First-principles data

Calculations on K4SnS4 in P-43m ((001)-plane biaxial strain: +1.5%) with WC (remark: doubtful) yield a hole effective mass (harmonic mean over directions) of 6.089 m_0.
Calculations on CoSi in P4/mmm with SCAN (remark: doubtful: it includes the strain energy of another functional's geometry) yield a formation energy of -0.4 eV/atom. In experiments on CoSi (FeSi type, P213), the formation enthalpy is -24 kcal/mol.
With PBE, we obtain for a 2D form of CaH2O2 (-1.5% in-plane biaxial strain) an IP of 4.9 eV.
Calculations on Ta2O5 in C2/m (+2% biaxial strain in the (100) plane, other dimensions held) with optB86b-vdW (remark: doubtful) yield a hole effective mass (harmonic mean over directions) of 1.323 m_0.
With r2SCAN, we obtain for AlV2O4 in Fd-3m an average volume per atom of 10 Å3/atom. In experiments on it, the volume is 9.82 Å³/atom (diffraction).
Calculations on Ge3Si3N8 in R3 with mBJ (remark: doubtful) yield a hole effective mass (harmonic mean over directions) of 1.721 m_0.
Calculations on Cu2ZnSnS3Se in P1 (ordered, space group P1, 50% unlike pairs) with SevenNet-l3i5+D3(BJ) (machine-learned potential) yield an average volume per atom of 20 Å3/atom.
Calculations on Mg2TiSiO6 in R-3 (ordered, space group R-3, 100% unlike pairs) with PBEsol (remark: doubtful) yield a hole effective mass (harmonic mean over directions) of 2.720 m_0.